indium nitride (InN) by DFT (r2SCAN) → ΔHf -0.10 eV atom⁻¹; vs expt.: formation enthalpy -4.8 kcal/mol (298 K)
Nb5Ni4P4 [I4/m, No. 87] by r²SCAN+rVV10 → ΔHf -0.95 eV atom⁻¹
Y4GaSe3 [I4/mmm] by DFT (r2SCAN) → ΔHf -1.77 eV atom⁻¹
InPd2Pm [Fm-3m, No. 225] by DFT (r2SCAN) → ΔHf -0.81 eV atom⁻¹
P8Pt3Sr3 [I-43m, No. 217] by DFT (r2SCAN) → ΔHf -0.93 eV atom⁻¹
antiperovskite InLa3O by DFT (r2SCAN) → ΔHf -1.58 eV atom⁻¹
BiNa3Se3 [I-43m, No. 217] by r²SCAN+rVV10 → ΔHf -0.95 eV atom⁻¹
O29Sc6Si10 [P-1, No. 2] by DFT (r2SCAN) → ΔHf -3.30 eV atom⁻¹
BiB3O6 [Pca21], no spin by DFT (r2SCAN) → ΔHf -2.30 eV atom⁻¹
AgCuGaInTe4 [I-4, No. 82] by HSE06+D3 → ΔHf -0.32 eV atom⁻¹
Cu2Se6Sr [Pnnm, No. 58] by r²SCAN+rVV10 → ΔHf -0.54 eV atom⁻¹
Al2O5Si [I41/amd, No. 141] by hybrid DFT (HSE06) → ΔHf -3.05 eV atom⁻¹; vs expt.: Al2O5Si (phase not stated): formation enthalpy -619.5 kcal/mol (298 K)
Ba2P8Y9 [P-3m1, No. 164] by r²SCAN+rVV10 → ΔHf -1.56 eV atom⁻¹
Sc2GaN3 [Cmc21] by DFT (r2SCAN) → ΔHf -1.47 eV atom⁻¹
Cu4Si [I4/m, No. 87] by DFT (r2SCAN) → ΔHf -0.05 eV atom⁻¹
Pb2TiO3(TeO3) [R3] by hybrid DFT (HSE06) → ΔHf -1.61 eV atom⁻¹
Ag2InBTe4 [I-4] by DFT (r2SCAN) → ΔHf -0.11 eV atom⁻¹
Ga4SnSb2Se [I-42m] by r²SCAN+rVV10 → ΔHf -0.23 eV atom⁻¹
molybdenum ditelluride (MoTe2) [P21/m, No. 11] by vdW-DF3-opt2 → ΔHf -0.24 eV atom⁻¹; vs expt.: formation enthalpy -84 kJ/mol (powder, 298.15 K, quoted from O'Hare and Hope)
Ca2O9Sr6Y [R-3, No. 148] by r²SCAN+rVV10 → ΔHf -3.09 eV atom⁻¹
vanadium pentoxide (V2O5) [P4/n, No. 85] by DFT (r2SCAN) → ΔHf -2.48 eV atom⁻¹; vs expt.: V2O5 (Pmmn): formation enthalpy -1559 kJ/mol (298 K)
Al2CN2Si [Cmc21, No. 36] by DFT (r2SCAN) → ΔHf -1.15 eV atom⁻¹
BrHMg [R-3m, No. 166] by r²SCAN+rVV10 → ΔHf -0.91 eV atom⁻¹
CsHf7O16Sc [P1, No. 1] by r²SCAN0 → ΔHf -3.71 eV atom⁻¹